Calculated properties

formula & symmetry & system & functional & remark & result & experiment \\
\hline
trigonal LiInS$_{2}$ & P3m1, trigonal & - & SOGGA & - & static permittivity 14 & - \\
2H-WSe$_{2}$ & P6$_{3}$/mmc, hexagonal & uniaxial strain ε = -1.5% along [11$\bar{2}$0] & GFN1-xTB (tight binding) & - & volume 19 Å³/atom & unstrained WSe2 (P63/mmc): volume = 20.26 Å³/atom (diffraction) \\
monoclinic ScRhAu$_{4}$ & C2/m, monoclinic & - & PET-OMAD-S (machine-learned potential) & - & volume 16 Å³/atom & - \\
monoclinic Na$_{2}$TeBr$_{4}$I$_{2}$ & C2/m, monoclinic & - & DFT (r2SCAN) & - & calculated smallest direct gap 2.113 eV & - \\
trigonal ZrNiCuAl & P$\bar{3}$m1, trigonal & - & DFT (PBEsol) & - & energy of formation -0.5 eV/atom & - \\
tetragonal Ba$_{2}$InO$_{3}$Cl & P4/nmm, tetragonal & - & r2SCAN+D3(BJ) & - & energy of formation -2.6 eV/atom & - \\
orthorhombic ordered Zn$_{0.75}$Cd$_{0.25}$Se & Amm2, orthorhombic & - & DFT (r2SCAN) & without LO-TO splitting & top optical phonon 224 cm-1 & - \\
CaScZnGa & F-43m & - & hybrid DFT (HSE06) & - & calculated band gap 0.0 eV & - \\
tetragonal ScHfO & P4/nmm, tetragonal & - & r2SCAN+rVV10 & - & energy of formation -2.1 eV/atom & - \\
monoclinic TiTeS & Cm, monoclinic & - & MACE-MPA-0 (machine-learned potential) & doubtful: it includes the strain energy of another functional's geometry & energy of mixing from TiTe2 and TiS2 in the R3m structure -41.04 meV/atom & - \\
orthorhombic AlSe & Pnnm, orthorhombic & - & hybrid DFT (HSE06) & - & calculated smallest direct gap 2.376 eV & - \\
trigonal HfSn$_{3}$S$_{3}$Se$_{5}$ & P3m1, trigonal & - & SevenNet-0+D3(BJ) (machine-learned potential) & - & elastic constant C44 6.69 GPa; Poisson's ratio (Hill average) 0.300 & - \\
hexagonal-diamond Ge & - & uniaxial strain ε = +2% along [1$\bar{1}$00] & GFN1-xTB (tight binding) & - & energy relative to the unstrained cell 2.788 meV/atom; uniaxial stress, positive in tension 1.796 GPa & - \\
rhombohedral Gd$_{6}$TeO$_{12}$ & R$\bar{3}$, rhombohedral & - & DFT (PBEsol) & - & density 7.919 g/cm³; mean distance to the nearest neighbour 2.123 Å; lattice constant a 9.865 Å; lattice constant c 9.428 Å; mean distance from the Gd site to its 7 nearest neighbours 2.370 Å & - \\
orthorhombic Cd$_{4}$BeSe$_{2}$Te$_{3}$ & Imm2, orthorhombic & - & DFT (PBEsol) & - & volume 29 Å³/atom & - \\
trigonal Pd$_{3}$MgCu$_{2}$ & P$\bar{3}$m1, trigonal & same cell size and shape as Pd$_{3}$AgCu$_{2}$ & MS0 & - & density of states within about 0.2 eV of the Fermi level 0.437 states/eV per atom & - \\
rhombohedral HgBe$_{3}$S$_{3}$Se & R3m, rhombohedral & - & hybrid DFT (HSE06) & - & calculated smallest direct gap 2.256 eV & - \\
RuAg & Pm-3m & - & r2SCAN+SOC & - & density of states within about 0.2 eV of the Fermi level 1.508 states/eV per atom; mean Fermi velocity 3.496 10⁵ m/s & - \\
alpha-B & - & uniaxial strain ε = +1.5% along [11$\bar{2}$0] & hybrid DFT (HSE06) & - & calculated band gap 2.2 eV & unstrained B (phase not stated): band gap = 1.55 eV (298 K) \\
orthorhombic Na$_{2}$SnBr$_{4}$ & Cmmm, orthorhombic & - & DFT (PBEsol) & without LO-TO splitting & top optical phonon 181 cm-1 & - \\
VWRhPd & Pmmm & - & mBEEF & - & energy of formation -0.2 eV/atom & - \\
Zr2RuHg & P4/mmm & on the lattice of Zr2RuZn & DFT (PBEsol) & without LO-TO splitting & top optical phonon 241 cm-1 & - \\
rhombohedral CaNi$_{3}$ & R$\bar{3}$m, rhombohedral & - & AM05+U+SOC & - & density of states within about 0.2 eV of the Fermi level 0.975 states/eV per atom & - \\
Si3Ge7 & R3m & -2% biaxial strain in the (0001) plane & DFT (r2SCAN) & - & calculated band gap 0.4 eV & - \\